First-principles data

We ran DFT (PBE) on Pb2TiSnO6 in Pmm2 (+1% biaxial strain in the (010) plane) and found that its maximum distance from O to its first-shell neighbors is 2.288 Å and its strain along the (010) plane normal is -0.704 %.
When unstrained ClRb (Fm-3m) is measured, the band gap is 8.5 eV. When CsCl-type ClRb (ε_biax = +1% in the (110) plane, all other strains zero) is calculated with HSE06@PBE, the calculated E_g is 6.33 eV.
When L11 CuNi in R3̄m (biaxial ε_∥ = -1%, (0001) plane) is calculated with DFT (PBEsol), the avg. Fermi velocity v_F is 3.646 10⁵ m/s, the largest atomic spin magnetic moment is 0.088 μ_B, the elastic strain energy is 2.939 meV/atom and the average in-plane stress (tensile positive) is -4.340 GPa.
When C₂Ge₂NbSi₃ in P3m1 is calculated with DFT-LDA (remark: doubtful: it includes the strain energy of another functional's geometry), the formation energy per atom is 0.20 eV per atom.
When Co3IrSi4 in R3 is calculated with GFN1-xTB (tight binding), the C44 is 66.35 GPa, the Poisson's ratio ν_H in the Hill approximation is 0.339, the speed of sound (longitudinal, polycrystalline) is 5.603 km/s, the isotropic aggregate V_S is 2.769 km/s and the θ_D^el is 400.2 K.
When tetragonal O₂Zr is calculated with DFT (PBEsol) (remark: doubtful), the harmonic average of the effective mass of holes over crystal directions is 1.542 m₀.
When Al₂CaSi₂ in P3̄m1 (biaxial ε_∥ = +1%, (0001) plane) is calculated with DFT (PBEsol), the lowest optical-branch frequency at the BZ center (negative for an imaginary mode) is 118.3 1/cm.
When CGe in P6̄m2 is calculated with DFT (PBEsol), the formation energy per atom is 1.51 eV per atom.
We ran PET-OMat-S (machine-learned potential) on Cu₇In₄Ni in P3̄m1 and found that its atomic volume is 15.0 A^3/atom.
We ran DFT-LDA on orthorhombic AlCsH₄ (remark: doubtful) and found that its harmonic average of the effective mass of holes over crystal directions is 2.857 m₀.
When C₃CrTa₂ in Immm (biaxial ε_∥ = +1%, (001) plane) is calculated with DFT (PBEsol), the maximum distance from Ta to its first-shell neighbors is 2.226 Å and the strain along the (001) plane normal is -0.717 %.
When AgMn in Pm3̄m is calculated with DFT (PBEsol) (remark: not the ground state), the formation energy per atom is 0.42 eV per atom.
When FeGe₃SSeTe₂ in Pm is calculated with PET-OMat-S (machine-learned potential) (remark: not the ground state), the atomic volume is 25.4 A^3/atom.
When FeInO₃ in Pm3̄m is calculated with PBE+U, the density of states within about 0.2 eV of the Fermi energy is 0.245 states/eV per atom, the spin polarisation near the Fermi level is 31.74 % and the largest atomic spin magnetic moment is 4.017 μ_B.
When a sheet of WMoS2Se2 (+0.8% biaxial strain in its plane) is calculated with GFN1-xTB (tight binding) (remark: without LO-TO splitting), the top zone-centre optical mode is 399 1/cm.
We ran EAM (force field) on CoFe2Ni in Cmmm and found that its lowest optical-branch frequency at the BZ center (negative for an imaginary mode) is 85.95 1/cm.
As measured, BiFeO3 (perovskite) has a saturation moment per atom of 0.01 μB (in a saturating field, 5 K, weak ferromagnetism of canted antiferromagnet, epitaxial film, SQUID magnetometry). When T-phase BiFeO₃ (at a pressure of 1 GPa) is calculated with rev-vdW-DF2, the net spin moment is 0.00 μB per atom.
We ran DFT (PBEsol) on BaSrTi2O6 in Imm2 (-1.2% uniaxial strain along [100]) and found that its atomic volume is 12.2 A^3/atom.
When Ge₃N₈Sn₃ in Imm2 is calculated with PET-MAD-S 1.6 (machine-learned potential), the θ_D^el is 605.4 K.
When Al₄N₆ScY in Cm is calculated with DFT (PBEsol), the atomic volume is 12.0 A^3/atom.
We ran DFT (PBE) on N₄Nb₂TaTi in P4/mmm and found that its formation energy per atom is -1.17 eV per atom.
We ran MACE-MPA-0 (machine-learned potential) on Sr2TiHfO6 in Amm2 and found that its formation energy per atom is -3.40 eV per atom.
When Ni₃PbS₂Sn in R3̄m is calculated with DFT-LDA, the density of states within about 0.2 eV of the Fermi energy is 0.522 states/eV per atom.
When S₂Zr in I4₁/amd is calculated with DFT (PBEsol) (remark: doubtful: it includes the strain energy of another functional's geometry), the relative energy E_rel (reference: P42/nmc structure) is -77.18 meV/atom.
When SrFe4Sb12 in Im-3 is calculated with r²SCAN+rVV10, the net spin moment is 0.12 μB per atom.
When Co₂F₉KSn in C2/c is calculated with PBE+U, the formation energy per atom is -2.44 eV per atom.
Experimentally, unstrained Bi0.5Na0.5TiO3 (alloy, rhombohedral perovskite, R3c) has a static permittivity of 525 (ceramic, at 1 MHz). When BiNaO₆Ti₂ in R3 (+1.6% [0001] uniaxial strain, lateral dimensions fixed) is calculated with r2SCAN meta-GGA, the ε_s is 75.5.
When HfO₈Zr₃ in I4/mmm is calculated with r2SCAN meta-GGA, the calculated E_g is 3.91 eV.
When InSbTe₃ in Immm is calculated with DFT (PBE), the atomic volume is 31.9 A^3/atom.
When AsBCa₃O₃ in P6₃/mmc is calculated with MACE-MPA-0 (machine-learned potential), the G_H is 39.75 GPa, the VRH-averaged elastic modulus E is 97.36 GPa, the C11 is 131.1 GPa, the C12 is 35.05 GPa, the C13 is 21.53 GPa and the C33 is 115.0 GPa.
Experimentally, N4Si3 (γ, spinel, Fd-3m) at ambient pressure has a band gap of 5.05 eV. When spinel N₄Si₃ (at a pressure of 1.5 GPa) is calculated with HSE06@PBE, the calculated E_g is 4.69 eV.
We ran DFT (PBE) on SiSn in C2/c (-0.5% biaxial strain in the (001) plane) and found that its maximum distance from Si to its first-shell neighbors is 2.625 Å and its strain along the (001) plane normal is 0.427 %.